Simulation summary

Task: estimate the PET-OMAD-S (machine-learned potential) result for GeSiTi (P2/c) (-3% isotropic strain within the (010) plane).
Answer: volume 13.9 Å³/atom

Q: What does TM give for ZnCN2 (R-3m)?
A: The volume is 10.6 Å³/atom.
In the lab, ZnCN2 (I-42d) shows a volume of 13.16 Å³/atom (293 K, diffraction).

Q: What does SevenNet-0 (machine-learned potential) give for F₆Mg₂Sr (C2/m)?
A: The volume is 14.7 Å³/atom.

Task: estimate the DFT (PBEsol) result for GaN₃SiZn (Cc).
Answer: volume 10.6 Å³/atom

Q: What does Stillinger-Weber (force field) give for Cd₆Hg₂Se₅Te₃ (P3m1)?
A: The volume is 30.0 Å³/atom.

Task: estimate the DFT (PBEsol) result for cubic Laves phase Co₂Nb (-1.2% [111] uniaxial strain).
Answer: volume 12.2 Å³/atom
When unstrained Co2Nb (Fd-3m) is measured, the volume is 12.95 Å³/atom (diffraction).

Q: What does r2SCAN meta-GGA give for NiCu9 (Cm)?
A: The volume is 11.4 Å³/atom.

Q: What does DFT (PBEsol) give for MoPt₄ (I4/m)?
A: The volume is 14.9 Å³/atom.